[rSCAN] GeSb2Te4, free-standing 2D crystal, biaxial strain ε∥ = -2% (remark: doubtful): ionization potential = 4.6 eV
[LAK] monoclinic GeO4Ti (space group P21/c, monoclinic) (remark: doubtful: it includes the strain energy of another functional's geometry): ΔHf = -2.6 eV atom⁻¹
[DFT-r2SCAN] LaPt5 (space group P6/mmm), -1.6% uniaxial strain along [1-100]: calculated band gap Eg = 0.0 eV; vs measured: unstrained LaPt5 (CaCu5 type, P6/mmm): band gap 0 eV (a metal, no gap)
[DFT-PBEsol] orthorhombic O8SiZr3 (space group Amm2, orthorhombic) (remark: doubtful): orientationally averaged effective hole mass (harmonic average) = 2.453 m_e
[DFT-r2SCAN] triclinic BaGe2Mn2O8 (space group P-1, triclinic): maximum site-projected spin moment = 3.700 Bohr magnetons
[PET-MAD-S 1.6+D3(BJ) (machine-learned potential)] γ-InSe (space group R3m), +0.75% uniaxial strain along [11-20] (remark: without LO-TO splitting): ω_max(Γ) = 232 cm^-1; vs measured: unstrained InSe (γ (3R), R3m): highest zone-centre phonon 225 cm⁻¹ (single crystal, A1 nonpolar mode, Raman scattering)
[GFN1-xTB (tight binding)] tetragonal AsGaInP (space group P-4m2, tetragonal), (001) plane strained biaxially by +0.75%: mean atomic volume = 25 Å³ per atom
[GFN1-xTB (tight binding)] β-Cu2HgI4 (space group I-42m, tetragonal): calculated smallest valence-to-conduction band gap at the same k-point = 2.874 eV; vs measured: Cu2HgI4 (I-42m): band gap 1.96 eV (film, optical measurement)
[EAM (force field)] orthorhombic Co3Fe3Pt2 (space group Pmmm, orthorhombic): min. optical phonon freq. at Γ (imag. as negative) = 90.41 cm^-1
[EAM (force field)] cubic PdPt3 (space group Pm-3m, cubic): arithmetic mean of the Voigt and Reuss shear moduli = 64.08 GPa, Hill-averaged Young's modulus = 178.8 GPa, second-order elastic constant C11 = 343.0 GPa, second-order elastic constant C12 = 254.1 GPa, second-order elastic constant C44 = 81.89 GPa, Poisson's ratio (Voigt–Reuss–Hill average) = 0.395
[r2SCAN+rVV10] orthorhombic Ga8Pb3 (space group Immm, orthorhombic): electronic density of states near the Fermi level (within about 0.4 eV) = 0.351 states/eV per atom
[DFT-PBE] Al2AsSb (space group R3m): ΔHf = -0.3 eV atom⁻¹
[DFT-PBEsol] orthorhombic Al4CoLa (space group Pmma, orthorhombic): longest Co bond length in the first coordination shell = 2.559 Å
[DFT-PBEsol] beta-NaS: calculated band gap Eg = 1.2 eV
[DFT (LDA)] chalcopyrite AgGaS2 (space group I-42d): mean atomic volume = 21 Å³ per atom; vs measured: volume 21.15 Å³/atom (diffraction)
[DFT-PBEsol] GdYGe2 (space group Amm2), +1% biaxial strain in the (100) plane: lattice parameter a = 3.896 Å, lattice parameter b = 4.316 Å, c-axis length = 10.77 Å, mass density = 7.177 g/cm³, nearest-neighbor distance averaged over all atoms = 2.810 Å, d_min(Gd–first shell) = 2.969 Å
[DFT-PBE] gamma-O2Te (space group P212121, orthorhombic), (001) plane strained biaxially by -1.5%: longest O bond length in the first coordination shell = 2.101 Å, εzz (z normal to the (001) plane) = 0.897 %
[DFT-PBE] orthorhombic C4Hf3Zr (space group Cmmm, orthorhombic): calculated band gap Eg = 0.0 eV
[PBE+D3(BJ)] orthorhombic Bi2La (space group Cmmm, orthorhombic): mean atomic volume = 32 Å³ per atom
[PBE+D3(BJ)] monoclinic S2Si (space group P21/c, monoclinic), (100) plane strained biaxially by +1% (remark: without LO-TO splitting): ω_max(Γ) = 589 cm^-1; vs measured: unstrained S2Si (bulk chain structure of edge-sharing tetrahedra, Ibam): highest zone-centre phonon 630 cm⁻¹ (Raman)
[vdW-DF-cx] orthorhombic AlB7N8 (space group Imm2, orthorhombic), external pressure of 6 GPa: calculated smallest valence-to-conduction band gap at the same k-point = 2.471 eV
[DFT-r2SCAN] tetragonal HfO4Zr (space group I41/a, tetragonal): calculated band gap Eg = 4.8 eV
[DFT-PBEsol] AgCd2AlO4 (space group P2/m), on the lattice of AgCd2FeO4: nearest-neighbor distance averaged over all atoms = 2.094 Å, avg. NN distance at the Al site (2 neighbors) = 1.869 Å
[DFT-PBE] monoclinic NbO5Ta (space group Pm, monoclinic), (010) plane strained biaxially by +2.4% (remark: doubtful): orientationally averaged effective hole mass (harmonic average) = 2.181 m_e